Relaxed structures from a DFT study of Sr on Zn's site in ZnSe (F-43m)

They can include metastable forms and reference structures, such as a clean host or a free molecule. Learned potentials proposed many of the starting structures, and made any amorphous part.

A periodic cell (27 Se, 1 Sr and 26 Zn atoms), relaxed in r2SCAN:
54
Lattice="-8.4998 0 8.4998 0 8.4998 8.4998 -8.4998 8.4998 0" pbc="T T T"
Zn -2.864 2.878 0.015
Zn -5.667 2.846 2.83
Zn -2.886 0.028 2.885
Zn -0.018 2.883 2.866
Zn -8.491 5.617 2.893
Se -4.248 4.253 4.249
Se -7.082 7.086 4.247
Se -9.918 9.923 4.249
Zn -5.615 0.03 5.613
Zn -8.484 2.874 5.639
Zn -2.83 2.847 5.665
Zn -11.333 5.67 5.665
Zn -5.664 5.68 5.662
Zn -8.502 8.508 5.666
Se -7.078 4.261 7.078
Se -9.917 7.083 7.081
Se -4.247 7.084 7.082
Se -12.747 9.924 7.078
Se -7.083 9.915 7.085
Se -9.914 12.759 7.083
Zn -5.633 2.881 8.479
Zn -14.11 5.623 8.504
Zn -2.891 5.621 8.489
Zn -8.501 5.676 8.499
Zn -11.333 8.508 8.495
Zn -5.665 8.507 8.502
Zn -8.499 11.34 8.499
Sr -8.494 16.896 8.523
Se -9.922 4.261 9.921
Se -12.753 7.086 9.916
Se -7.08 7.083 9.918
Se -9.914 9.915 9.915
Se -4.25 9.923 9.92
Se -12.758 12.736 9.923
Se -7.083 12.758 9.915
Se -15.393 10.127 10.105
Se -10.165 15.348 10.164
Zn -11.337 5.682 11.334
Zn -5.666 5.671 11.333
Zn -8.497 8.507 11.331
Zn -11.332 11.337 11.331
Zn -14.128 8.508 11.37
Se -7.079 9.922 12.747
Se -15.575 12.738 12.742
Se -9.917 7.085 12.751
Se -12.746 9.928 12.753
Se -9.923 12.733 12.763
Se -12.75 15.578 12.752
Zn -8.508 5.625 14.109
Zn -11.367 8.506 14.133
Zn -14.167 11.338 14.167
Se -15.345 15.361 15.343
Se -10.094 10.111 15.408
Se -12.739 12.735 15.575

A periodic cell (27 Se, 1 Sr and 26 Zn atoms, charge +2), relaxed in r2SCAN with forces of up to 0.20 eV/Å left:
54
Lattice="-8.4998 0 8.4998 0 8.4998 8.4998 -8.4998 8.4998 0" pbc="T T T"
Zn -2.865 3.064 0.245
Zn -5.599 2.844 2.904
Zn -11.342 8.479 2.936
Zn -5.502 8.199 2.997
Se -4.202 4.321 4.298
Se -7.131 7.09 4.273
Se -9.913 9.952 4.251
Zn -3.226 8.196 5.276
Zn -8.263 3.062 5.638
Zn -11.318 5.668 5.677
Zn -5.56 5.801 5.669
Zn -14.067 8.481 5.656
Zn -8.523 8.573 5.688
Zn -5.699 11.317 5.722
Zn -11.3 11.384 5.698
Se -6.985 4.508 7.075
Se -9.935 7.128 7.063
Se -7.072 9.908 7.122
Se -12.75 9.953 7.084
Se -9.866 12.797 7.133
Se -4.141 7.129 7.214
Se -9.447 2.028 7.56
Sr -0.941 7.659 7.56
Zn -5.816 2.831 8.355
Zn -8.487 5.833 8.513
Zn -11.309 8.576 8.471
Zn -8.458 11.356 8.54
Zn -5.58 14.033 8.526
Zn -5.643 8.605 8.586
Zn -11.43 13.936 8.731
Se -7.774 1.51 9.221
Se -12.724 7.094 9.866
Se -9.878 9.909 9.926
Se -9.922 4.508 10.019
Se -7.033 7.142 9.968
Se -4.17 9.943 9.989
Se -12.912 12.547 9.959
Se -7.024 12.712 9.972
Se -10.084 15.326 10.206
Zn -8.639 2.828 11.184
Zn -11.278 11.318 11.298
Zn -14.163 14.157 11.338
Zn -11.333 5.802 11.44
Zn -8.415 8.606 11.357
Zn -8.472 14.032 11.413
Se -15.54 12.549 12.591
Se -12.829 9.934 12.668
Se -7.015 9.945 12.831
Se -9.931 12.658 12.82
Se -12.745 15.528 12.756
Se -9.788 7.131 12.859
Zn -16.77 13.939 14.069
Se -15.292 15.325 15.417
Se -12.674 12.658 15.567

A periodic cell (27 Se, 1 Sr and 26 Zn atoms, charge +1, atomic moments summing to 0.7 μB), relaxed in r2SCAN:
54
Lattice="-8.4998 0 8.4998 0 8.4998 8.4998 -8.4998 8.4998 0" pbc="T T T"
Zn -5.687 2.957 2.812
Zn -2.934 0.206 2.926
Zn -8.538 5.622 2.997
Se -4.251 4.317 4.248
Se -7.098 7.118 4.26
Se -9.916 9.993 4.291
Zn -5.57 0.205 5.569
Zn -8.5 2.803 5.736
Zn -2.814 2.958 5.683
Zn -11.318 5.676 5.683
Zn -5.681 5.705 5.674
Zn -8.513 8.538 5.679
Se -7.088 4.267 7.084
Se -9.915 7.103 7.083
Se -4.269 7.119 7.092
Se -12.705 9.995 7.085
Se -7.096 9.957 7.092
Se -9.883 12.886 7.117
Zn -11.264 2.806 8.5
Zn -5.726 2.823 8.495
Zn -14.002 5.624 8.465
Zn -2.994 5.634 8.527
Zn -8.501 5.689 8.498
Zn -11.318 8.538 8.489
Zn -5.687 8.536 8.507
Zn -8.503 11.387 8.497
Sr -8.466 16.236 8.536
Se -9.914 4.266 9.911
Se -12.736 7.118 9.904
Se -7.084 7.101 9.915
Se -15.585 9.913 9.911
Se -9.906 9.957 9.906
Se -4.298 9.993 9.911
Se -12.823 12.675 9.934
Se -7.12 12.885 9.88
Se -10.381 15.291 10.378
Zn -8.503 2.821 11.272
Zn -11.322 5.704 11.319
Zn -5.683 5.678 11.317
Zn -8.491 8.535 11.314
Zn -14.172 8.555 11.326
Zn -11.346 11.332 11.345
Se -9.907 7.119 12.734
Se -7.085 9.991 12.703
Se -15.565 12.675 12.676
Se -12.744 9.898 12.755
Se -9.933 12.666 12.833
Se -12.748 15.582 12.751
Zn -8.471 5.633 14.006
Zn -11.317 8.552 14.184
Zn -14.155 11.332 14.154
Se -15.121 15.291 15.12
Se -9.888 9.878 15.614
Se -12.668 12.667 15.566

A periodic cell (27 Se, 1 Sr and 26 Zn atoms, charge +1, atomic moments summing to 0.7 μB), relaxed in r2SCAN:
54
Lattice="-8.4998 0 8.4998 0 8.4998 8.4998 -8.4998 8.4998 0" pbc="T T T"
Zn -5.695 2.978 2.814
Zn -2.95 0.215 2.925
Zn -8.56 5.622 3.014
Se -4.265 4.337 4.251
Se -7.112 7.133 4.261
Se -9.93 10.002 4.293
Zn -5.579 0.212 5.561
Zn -2.828 2.973 5.682
Zn -11.319 5.675 5.686
Zn -5.698 5.72 5.682
Zn -8.526 8.553 5.686
Zn -8.506 2.779 5.763
Se -7.093 4.272 7.086
Se -9.921 7.107 7.086
Se -4.283 7.132 7.095
Se -12.714 10.003 7.08
Se -7.105 9.97 7.096
Se -9.895 12.894 7.11
Zn -13.994 5.616 8.444
Zn -11.241 2.783 8.503
Zn -5.7 2.852 8.495
Zn -8.506 5.692 8.499
Zn -2.987 5.658 8.518
Zn -11.326 8.549 8.482
Zn -5.697 8.551 8.511
Zn -8.514 11.407 8.493
Sr -8.326 16.255 8.677
Se -9.926 4.278 9.913
Se -12.756 7.133 9.896
Se -7.092 7.107 9.914
Se -9.914 9.968 9.901
Se -4.309 10.008 9.913
Se -12.809 12.7 9.939
Se -7.128 12.904 9.876
Se -15.541 9.989 9.974
Se -10.378 15.314 10.365
Zn -8.522 2.856 11.303
Zn -11.339 5.72 11.313
Zn -5.691 5.687 11.316
Zn -8.5 8.545 11.307
Zn -11.347 11.338 11.349
Zn -14.155 8.571 11.358
Se -9.916 7.128 12.725
Se -7.094 10.001 12.696
Se -15.568 12.699 12.695
Se -12.723 9.906 12.783
Se -12.753 15.582 12.758
Se -9.931 12.653 12.854
Zn -8.487 5.659 14.017
Zn -11.298 8.551 14.211
Zn -14.16 11.337 14.156
Se -15.134 15.305 15.124
Se -12.652 12.652 15.571
Se -9.838 9.818 15.67

A periodic cell (27 Se, 1 Sr and 26 Zn atoms), relaxed in r2SCAN:
54
Lattice="-8.4998 0 8.4998 0 8.4998 8.4998 -8.4998 8.4998 0" pbc="T T T"
Sr -8.324 8.302 0.176
Zn -5.675 2.862 2.815
Zn -2.91 0.039 2.871
Zn -0.042 2.903 2.865
Se -4.257 4.261 4.24
Se -7.1 7.091 4.238
Se -9.934 9.926 4.238
Zn -5.63 0.046 5.593
Zn -8.504 2.84 5.664
Zn -2.84 2.853 5.656
Zn -5.676 5.684 5.652
Zn -8.521 8.517 5.658
Se -7.087 4.266 7.067
Se -9.927 7.086 7.074
Se -4.261 7.091 7.07
Se -12.758 9.929 7.068
Se -7.095 9.918 7.076
Se -9.923 12.762 7.076
Zn -11.329 2.836 8.494
Zn -5.633 2.898 8.463
Zn -14.086 5.609 8.488
Zn -2.904 5.628 8.468
Zn -8.505 5.681 8.49
Zn -11.337 8.519 8.484
Zn -5.681 8.505 8.494
Zn -8.505 11.346 8.489
Se -9.932 4.268 9.909
Se -12.757 7.095 9.908
Se -7.086 7.081 9.913
Se -9.919 9.922 9.908
Se -4.268 9.93 9.904
Se -12.757 12.743 9.916
Se -7.096 12.777 9.905
Se -15.339 10.187 10.161
Se -10.198 15.34 10.168
Zn -11.34 5.69 11.33
Zn -5.671 5.668 11.33
Zn -8.501 8.508 11.32
Zn -11.342 11.339 11.323
Zn -14.102 8.519 11.408
Zn -8.525 14.109 11.402
Se -9.921 7.093 12.744
Se -7.09 9.935 12.73
Se -15.582 12.741 12.744
Se -12.757 15.583 12.746
Se -12.711 9.928 12.791
Se -9.932 12.709 12.782
Zn -8.52 5.63 14.101
Zn -11.324 8.516 14.178
Zn -14.174 11.34 14.163
Zn -11.343 14.171 14.158
Se -15.321 15.336 15.31
Se -9.97 9.991 15.528
Se -12.713 12.708 15.573

A periodic cell (27 Se, 1 Sr and 26 Zn atoms), relaxed in r2SCAN:
54
Lattice="-8.4998 0 8.4998 0 8.4998 8.4998 -8.4998 8.4998 0" pbc="T T T"
Sr -8.172 8.148 0.304
Se -4.256 4.27 4.206
Se -7.091 7.11 4.191
Se -9.922 9.931 4.207
Zn -2.833 2.859 5.618
Zn -5.673 5.701 5.614
Zn -8.505 8.525 5.632
Se -7.08 4.28 7.036
Se -9.91 7.094 7.048
Se -4.252 7.095 7.044
Se -12.746 9.933 7.033
Se -9.913 12.767 7.036
Se -7.082 9.925 7.053
Zn -5.619 2.913 8.418
Zn -2.902 5.62 8.43
Zn -8.494 5.687 8.472
Zn -11.33 8.523 8.453
Zn -5.668 8.508 8.47
Zn -8.503 11.35 8.456
Se -9.923 4.278 9.888
Se -12.767 7.108 9.868
Se -7.07 7.083 9.892
Se -9.908 9.922 9.876
Se -4.259 9.935 9.878
Se -12.74 12.737 9.888
Se -7.094 12.793 9.862
Se -15.312 10.222 10.133
Se -10.224 15.312 10.159
Zn -8.528 2.915 11.341
Zn -11.348 5.702 11.297
Zn -5.652 5.665 11.301
Zn -8.494 8.507 11.293
Zn -2.903 8.544 11.346
Zn -11.321 11.343 11.301
Zn -5.676 11.369 11.28
Zn -14.065 8.566 11.386
Zn -8.531 14.092 11.396
Se -9.916 7.097 12.711
Se -7.082 9.938 12.696
Se -15.562 12.742 12.723
Se -12.739 15.578 12.724
Se -12.662 9.932 12.794
Se -9.907 12.679 12.791
Zn -8.515 5.633 14.058
Zn -5.61 8.553 14.05
Zn -14.151 11.343 14.143
Zn -11.32 14.17 14.137
Zn -11.265 8.531 14.2
Zn -8.493 11.295 14.188
Se -15.31 15.339 15.248
Se -9.847 9.889 15.619
Se -12.667 12.684 15.553
Zn -14.067 14.1 16.922
Zn -11.271 11.298 16.97

A periodic cell (64 Se, 1 Sr and 63 Zn atoms), relaxed in r2SCAN:
128
Lattice="-11.333 0 11.333 0 11.333 11.333 -11.333 11.333 0" pbc="T T T"
Zn -5.659 5.658 0.019
Zn -5.671 2.838 2.835
Zn -8.5 5.668 2.833
Zn -2.837 5.673 2.836
Zn -5.666 8.502 2.834
Zn -2.911 0.004 2.909
Zn -11.338 8.424 2.914
Se -7.084 7.083 4.249
Se -9.916 9.913 4.248
Se -12.754 12.751 4.249
Se -4.251 4.25 4.251
Zn -5.668 0.019 5.668
Zn -8.498 2.838 5.663
Zn -2.836 2.838 5.669
Zn -11.314 5.656 5.676
Zn -5.667 5.671 5.666
Zn -0.019 5.661 5.661
Zn -14.17 8.495 5.673
Zn -8.5 8.502 5.667
Zn -2.835 8.502 5.665
Zn -11.337 11.334 5.665
Zn -5.665 11.315 5.669
Zn -8.499 14.167 5.672
Se -7.082 4.25 7.082
Se -9.912 7.083 7.083
Se -4.249 7.083 7.084
Se -12.75 9.915 7.082
Se -7.085 9.91 7.085
Se -9.919 12.745 7.083
Se -15.582 12.753 7.084
Se -12.755 15.581 7.086
Zn -8.426 0.006 8.425
Zn -11.331 2.893 8.445
Zn -5.663 2.838 8.497
Zn -14.167 5.669 8.5
Zn -8.498 5.673 8.497
Zn -2.834 5.668 8.499
Zn -16.994 8.496 8.497
Zn -11.334 8.5 8.499
Zn -5.669 8.501 8.499
Zn -14.168 11.334 8.498
Zn -8.5 11.334 8.5
Zn -11.334 14.168 8.499
Zn -5.671 14.166 8.499
Zn -8.497 16.992 8.497
Se -9.912 4.253 9.913
Se -12.749 7.08 9.918
Se -7.083 7.083 9.912
Se -15.585 9.915 9.916
Se -9.916 9.913 9.917
Se -4.249 9.912 9.916
Se -12.75 12.746 9.917
Se -7.082 12.745 9.92
Se -18.416 12.752 9.912
Se -15.581 15.581 9.911
Se -9.919 15.582 9.919
Se -12.751 18.42 9.916
Zn -14.223 2.894 11.335
Zn -8.44 2.899 11.33
Zn -11.333 5.668 11.333
Zn -5.674 5.659 11.314
Zn -19.756 8.427 11.327
Zn -2.914 8.425 11.336
Zn -14.168 8.5 11.332
Zn -8.499 8.5 11.334
Zn -17.002 11.335 11.33
Zn -11.334 11.333 11.333
Zn -5.665 11.334 11.336
Zn -14.167 14.168 11.332
Zn -8.5 14.167 11.333
Zn -11.334 17.003 11.333
Sr -11.327 22.574 11.353
Se -9.917 7.08 12.75
Se -18.419 9.913 12.75
Se -15.584 12.746 12.747
Se -12.748 15.582 12.748
Se -12.754 4.253 12.754
Se -15.584 7.083 12.755
Se -12.75 9.913 12.75
Se -7.081 9.914 12.751
Se -9.916 12.746 12.75
Se -4.25 12.751 12.755
Se -18.381 15.614 12.762
Se -7.086 15.581 12.755
Se -15.632 18.361 12.762
Se -9.916 18.42 12.751
Se -21.041 12.964 12.958
Se -13.005 20.998 13.004
Zn -11.336 2.9 14.226
Zn -8.499 5.67 14.167
Zn -11.333 8.5 14.168
Zn -5.673 8.495 14.169
Zn -19.77 11.341 14.229
Zn -14.167 11.334 14.166
Zn -8.499 11.333 14.168
Zn -16.995 14.166 14.168
Zn -11.333 14.168 14.166
Zn -14.17 16.991 14.17
Se -12.755 7.083 15.584
Se -15.582 9.911 15.582
Se -9.916 9.915 15.585
Se -12.747 12.745 15.584
Se -18.376 12.757 15.624
Se -7.084 12.753 15.583
Se -21.238 15.615 15.62
Se -15.584 15.575 15.585
Se -9.912 15.581 15.581
Se -18.417 18.409 15.584
Se -12.761 18.36 15.635
Se -15.629 21.234 15.63
Zn -8.498 8.496 16.994
Zn -11.331 11.334 17.001
Zn -14.167 14.165 16.996
Zn -17 16.997 17
Se -12.75 9.913 18.417
Se -15.619 12.756 18.381
Se -9.912 12.752 18.416
Se -18.415 15.576 18.417
Se -12.761 15.61 18.385
Se -21.238 18.364 18.369
Se -15.583 18.408 18.418
Se -18.372 21.234 18.373
Zn -11.33 8.428 19.755
Zn -14.226 11.339 19.774
Se -21.003 21.007 21.001
Se -12.947 12.949 21.054
Se -15.616 15.611 21.239
Se -18.367 18.362 21.239

A periodic cell (27 Se, 1 Sr and 26 Zn atoms), relaxed in HSE06 with forces of up to 0.17 eV/Å left:
54
Lattice="-8.4998 0 8.4998 0 8.4998 8.4998 -8.4998 8.4998 0" pbc="T T T"
Zn -2.86 2.875 0.015
Zn -5.67 2.849 2.829
Zn -2.886 0.028 2.884
Zn -8.494 5.617 2.896
Se -4.25 4.256 4.249
Se -7.084 7.088 4.246
Se -9.918 9.922 4.252
Zn -5.618 0.03 5.615
Zn -8.484 2.871 5.642
Zn -2.83 2.849 5.667
Zn -11.333 5.67 5.665
Zn -5.666 5.683 5.662
Zn -8.503 8.508 5.668
Se -7.078 4.262 7.078
Se -9.918 7.084 7.082
Se -4.249 7.087 7.083
Se -12.746 9.924 7.079
Se -7.084 9.916 7.085
Se -9.912 12.76 7.086
Zn -5.637 2.879 8.48
Zn -14.107 5.623 8.503
Zn -2.894 5.621 8.49
Zn -8.499 5.679 8.498
Zn -11.332 8.51 8.495
Zn -5.668 8.508 8.502
Zn -8.5 11.339 8.498
Sr -8.489 16.897 8.521
Se -9.92 4.264 9.92
Se -12.752 7.089 9.914
Se -7.081 7.083 9.919
Se -9.914 9.916 9.914
Se -4.253 9.922 9.92
Se -12.759 12.734 9.924
Se -7.085 12.761 9.913
Se -15.41 10.106 10.088
Se -10.152 15.357 10.152
Zn -11.337 5.684 11.333
Zn -5.666 5.671 11.332
Zn -8.497 8.509 11.33
Zn -11.333 11.337 11.332
Zn -8.517 2.881 11.362
Zn -14.128 8.51 11.369
Se -9.915 7.088 12.75
Se -7.079 9.923 12.745
Se -15.575 12.737 12.741
Se -12.746 9.925 12.754
Se -9.923 12.73 12.765
Se -12.75 15.578 12.752
Zn -8.508 5.625 14.107
Zn -11.364 8.508 14.134
Zn -14.167 11.338 14.166
Se -10.075 10.089 15.426
Se -15.356 15.368 15.354
Se -12.736 12.734 15.575

A periodic cell (27 Se, 1 Sr and 26 Zn atoms, charge +1, net moment 1 μB), relaxed in HSE06 with forces of up to 0.20 eV/Å left:
54
Lattice="-8.4998 0 8.4998 0 8.4998 8.4998 -8.4998 8.4998 0" pbc="T T T"
Zn -5.708 3.034 2.791
Zn -2.958 0.297 2.949
Zn -8.571 5.63 3.043
Se -4.251 4.353 4.248
Se -7.109 7.126 4.269
Se -9.92 10.025 4.329
Zn -5.544 0.295 5.542
Zn -2.795 3.035 5.703
Zn -11.3 5.628 5.7
Zn -5.698 5.714 5.689
Zn -8.522 8.538 5.694
Zn -5.657 11.299 5.653
Zn -8.503 2.764 5.756
Se -7.09 4.247 7.083
Se -9.917 7.085 7.082
Se -4.278 7.126 7.102
Se -12.668 10.026 7.081
Se -7.111 9.964 7.104
Se -9.858 12.974 7.142
Zn -13.956 5.63 8.43
Zn -11.244 2.767 8.496
Zn -5.754 2.777 8.497
Zn -8.502 5.667 8.496
Zn -11.304 8.539 8.479
Zn -5.704 8.537 8.511
Zn -8.505 11.421 8.495
Sr -8.492 16.109 8.525
Zn -3.044 5.639 8.564
Se -9.914 4.247 9.91
Se -12.727 7.125 9.892
Se -7.086 7.084 9.913
Se -15.633 9.826 9.866
Se -9.894 9.965 9.89
Se -4.337 10.024 9.913
Se -12.833 12.634 9.931
Se -7.146 12.971 9.854
Se -10.443 15.332 10.441
Zn -8.501 2.777 11.246
Zn -5.704 5.63 11.294
Zn -11.308 5.713 11.303
Zn -14.182 8.54 11.316
Zn -8.485 8.537 11.297
Zn -11.347 11.299 11.343
Se -9.896 7.126 12.723
Se -7.082 10.022 12.664
Se -15.568 12.635 12.666
Se -12.748 15.534 12.747
Se -12.748 9.871 12.752
Se -9.933 12.627 12.838
Zn -8.435 5.639 13.956
Zn -11.315 8.537 14.186
Se -15.059 15.331 15.057
Se -9.857 9.807 15.645
Se -12.663 12.628 15.565

A periodic cell (27 Se, 1 Sr and 26 Zn atoms, charge +2), relaxed in HSE06 with forces of up to 0.11 eV/Å left:
54
Lattice="-8.4998 0 8.4998 0 8.4998 8.4998 -8.4998 8.4998 0" pbc="T T T"
Zn -2.861 3.06 0.252
Zn -0.136 2.824 2.688
Zn -5.597 2.848 2.904
Zn -11.343 8.482 2.935
Zn -5.524 8.206 2.975
Se -4.205 4.329 4.294
Se -7.137 7.088 4.274
Se -9.915 9.956 4.252
Zn -3.227 8.205 5.274
Zn -8.254 3.058 5.641
Zn -2.805 2.889 5.693
Zn -11.316 5.668 5.681
Zn -5.562 5.801 5.673
Zn -14.066 8.483 5.656
Zn -8.524 8.573 5.687
Zn -5.697 11.315 5.726
Se -6.987 4.508 7.089
Se -9.936 7.134 7.063
Se -7.076 9.909 7.122
Se -12.747 9.957 7.083
Se -9.871 12.797 7.13
Se -4.136 7.131 7.219
Se -9.422 2.024 7.583
Sr -0.943 7.635 7.559
Zn -5.812 2.826 8.36
Zn -8.486 5.84 8.514
Zn -11.312 8.575 8.473
Zn -8.46 11.357 8.538
Zn -5.587 14.033 8.52
Zn -5.64 8.604 8.583
Zn -11.432 13.929 8.727
Se -7.779 1.503 9.216
Se -12.726 7.089 9.861
Se -9.877 9.91 9.922
Se -9.91 4.507 10.016
Se -7.029 7.144 9.97
Se -4.173 9.943 9.991
Se -12.912 12.546 9.961
Se -7.025 12.713 9.972
Se -10.086 15.333 10.198
Zn -11.273 11.315 11.301
Zn -14.159 14.159 11.34
Zn -11.328 5.803 11.437
Zn -8.418 8.604 11.359
Zn -8.477 14.033 11.41
Se -15.538 12.547 12.59
Se -12.842 9.939 12.656
Se -7.011 9.943 12.826
Se -9.931 12.658 12.826
Se -12.741 15.527 12.759
Se -9.782 7.132 12.865
Zn -16.774 13.93 14.068
Se -15.302 15.333 15.414
Se -12.67 12.656 15.568

A periodic cell (27 Se, 1 Sr and 26 Zn atoms, charge +2), relaxed in DD-RSH-CAM with forces of up to 0.23 eV/Å left:
54
Lattice="-8.4998 0 8.4998 0 8.4998 8.4998 -8.4998 8.4998 0" pbc="T T T"
Zn -2.856 3.055 0.259
Zn -0.135 2.809 2.683
Zn -5.595 2.853 2.906
Zn -5.563 8.23 2.936
Zn -11.335 8.476 2.933
Se -4.204 4.34 4.296
Se -7.138 7.092 4.273
Se -9.92 9.96 4.256
Zn -3.228 8.232 5.273
Zn -8.247 3.053 5.646
Zn -2.802 2.903 5.696
Zn -11.316 5.664 5.681
Zn -5.559 5.812 5.679
Zn -14.069 8.477 5.663
Zn -8.526 8.572 5.687
Zn -5.693 11.316 5.725
Se -6.982 4.508 7.092
Se -9.937 7.13 7.063
Se -7.074 9.91 7.122
Se -12.744 9.96 7.077
Se -9.865 12.813 7.135
Se -4.127 7.147 7.22
Se -9.433 1.995 7.571
Sr -0.938 7.619 7.562
Zn -5.816 2.811 8.36
Zn -8.485 5.837 8.515
Zn -11.312 8.574 8.472
Zn -8.458 11.358 8.541
Zn -5.582 14.031 8.518
Zn -5.637 8.607 8.587
Zn -11.444 13.928 8.729
Se -7.778 1.466 9.217
Se -12.726 7.094 9.859
Se -9.877 9.91 9.925
Se -9.906 4.508 10.021
Se -7.028 7.146 9.972
Se -4.169 9.945 9.998
Se -12.919 12.537 9.961
Se -7.024 12.719 9.973
Se -10.077 15.332 10.186
Zn -11.274 11.317 11.304
Zn -14.159 14.157 11.341
Zn -11.322 5.813 11.44
Zn -8.413 8.607 11.363
Zn -8.479 14.031 11.415
Se -12.859 9.94 12.638
Se -15.539 12.539 12.582
Se -7.004 9.946 12.831
Se -9.929 12.648 12.833
Se -12.741 15.527 12.759
Se -9.781 7.148 12.873
Zn -16.772 13.93 14.055
Se -15.315 15.332 15.424
Se -12.663 12.647 15.57

A periodic cell (27 Se, 1 Sr and 26 Zn atoms), relaxed in DD-RSH-CAM:
54
Lattice="-8.4998 0 8.4998 0 8.4998 8.4998 -8.4998 8.4998 0" pbc="T T T"
Zn -2.861 2.876 0.017
Zn -5.67 2.851 2.829
Zn -2.889 0.03 2.886
Zn -0.019 2.882 2.864
Zn -8.494 5.615 2.898
Se -4.249 4.257 4.249
Se -7.084 7.09 4.246
Se -9.918 9.924 4.253
Zn -5.615 0.032 5.612
Zn -8.482 2.872 5.641
Zn -2.83 2.85 5.667
Zn -11.332 5.671 5.666
Zn -5.665 5.683 5.661
Zn -8.503 8.508 5.668
Zn -5.668 11.335 5.668
Se -7.078 4.266 7.077
Se -9.917 7.086 7.082
Se -4.249 7.088 7.083
Se -12.744 9.925 7.079
Se -7.085 9.916 7.086
Se -9.913 12.762 7.086
Zn -5.635 2.881 8.478
Zn -14.104 5.619 8.503
Zn -2.897 5.618 8.49
Zn -8.499 5.679 8.499
Zn -11.332 8.509 8.495
Zn -5.668 8.508 8.502
Zn -8.5 11.34 8.498
Sr -8.49 16.883 8.523
Se -9.921 4.267 9.92
Se -12.752 7.09 9.914
Se -7.081 7.085 9.918
Se -9.913 9.916 9.913
Se -4.255 9.924 9.919
Se -12.76 12.734 9.929
Se -7.086 12.763 9.912
Se -15.407 10.11 10.09
Se -10.158 15.353 10.156
Zn -11.337 5.685 11.333
Zn -5.667 5.671 11.332
Zn -8.496 8.508 11.33
Zn -11.331 11.335 11.331
Zn -14.126 8.509 11.372
Se -9.915 7.089 12.749
Se -7.08 9.925 12.744
Se -15.57 12.737 12.74
Se -12.745 9.93 12.754
Se -9.928 12.73 12.766
Se -12.75 15.573 12.752
Zn -8.509 5.622 14.103
Zn -11.366 8.506 14.133
Se -15.351 15.364 15.348
Se -10.076 10.09 15.425
Se -12.735 12.733 15.57

A periodic cell (27 Se, 1 Sr and 26 Zn atoms, charge +1, net moment 1 μB), relaxed in DD-RSH-CAM:
54
Lattice="-8.4998 0 8.4998 0 8.4998 8.4998 -8.4998 8.4998 0" pbc="T T T"
Zn -5.722 3.058 2.778
Zn -2.967 0.319 2.958
Zn -8.577 5.626 3.055
Se -4.251 4.354 4.248
Se -7.112 7.131 4.269
Se -9.918 10.038 4.341
Zn -5.538 0.319 5.536
Zn -2.782 3.058 5.717
Zn -11.297 5.623 5.703
Zn -5.696 5.717 5.687
Zn -8.521 8.54 5.697
Zn -5.657 11.296 5.652
Zn -8.499 2.751 5.766
Se -7.088 4.252 7.081
Se -9.918 7.085 7.082
Se -4.279 7.131 7.104
Se -12.656 10.039 7.083
Se -7.115 9.97 7.107
Se -9.847 13.009 7.153
Zn -13.946 5.628 8.423
Zn -11.234 2.754 8.499
Zn -5.764 2.764 8.494
Zn -8.503 5.667 8.496
Zn -11.301 8.54 8.48
Zn -5.706 8.539 8.512
Zn -8.504 11.431 8.495
Sr -8.482 16.021 8.518
Zn -3.055 5.636 8.57
Se -15.655 9.794 9.842
Se -7.158 13.007 9.842
Se -9.917 4.252 9.912
Se -12.728 7.131 9.889
Se -7.086 7.084 9.913
Se -9.89 9.97 9.887
Se -4.349 10.038 9.911
Se -12.843 12.621 9.934
Se -10.457 15.339 10.456
Zn -8.503 2.763 11.236
Zn -5.707 5.625 11.292
Zn -11.31 5.717 11.305
Zn -14.184 8.535 11.314
Zn -8.485 8.539 11.294
Zn -11.347 11.296 11.344
Se -9.894 7.132 12.722
Se -7.085 10.036 12.651
Se -15.566 12.622 12.656
Se -12.75 15.529 12.749
Se -12.748 9.87 12.752
Se -9.936 12.613 12.848
Zn -8.428 5.636 13.946
Zn -11.312 8.532 14.188
Se -15.045 15.34 15.044
Se -12.654 12.615 15.563
Se -9.834 9.775 15.667

A periodic cell (27 Se and 27 Zn atoms), relaxed in DD-RSH-CAM:
54
Lattice="-8.4998 0 8.4998 0 8.4998 8.4998 -8.4998 8.4998 0" pbc="T T T"
Zn -2.841 0.033 2.84
Zn -5.668 2.882 2.831
Zn -8.508 5.698 2.835
Se -4.25 4.284 4.25
Se -7.09 7.109 4.253
Se -9.923 9.944 4.253
Zn -5.66 0.033 5.659
Zn -8.499 2.855 5.665
Zn -2.834 2.882 5.666
Zn -11.335 5.686 5.665
Zn -5.673 5.702 5.671
Zn -8.508 8.533 5.669
Se -7.082 4.267 7.083
Se -9.918 7.1 7.081
Se -4.253 7.109 7.09
Se -12.746 9.944 7.077
Se -7.088 9.939 7.088
Se -9.915 12.786 7.084
Zn -8.5 0.018 8.499
Zn -11.334 2.855 8.501
Zn -5.666 2.855 8.498
Zn -14.164 5.698 8.492
Zn -8.5 5.69 8.499
Zn -2.837 5.698 8.506
Zn -11.33 8.533 8.492
Zn -5.671 8.533 8.506
Zn -8.501 11.375 8.499
Se -9.917 4.267 9.918
Se -12.746 7.109 9.91
Se -7.081 7.1 9.919
Se -15.586 9.935 9.913
Se -9.911 9.939 9.912
Se -4.253 9.944 9.923
Se -12.749 12.765 9.916
Se -7.084 12.785 9.915
Se -9.926 15.612 9.926
Zn -8.501 2.855 11.334
Zn -11.328 5.702 11.327
Zn -5.665 5.686 11.334
Zn -14.169 8.52 11.33
Zn -8.492 8.533 11.329
Zn -11.333 11.351 11.333
Se -9.909 7.109 12.746
Se -7.076 9.944 12.747
Se -15.583 12.765 12.75
Se -12.749 9.926 12.75
Se -9.915 12.765 12.751
Se -12.749 15.599 12.75
Zn -8.493 5.698 14.163
Zn -11.331 8.52 14.168
Zn -14.167 11.351 14.166
Se -9.912 9.935 15.587
Se -12.749 12.765 15.584
Se -15.573 15.612 15.574
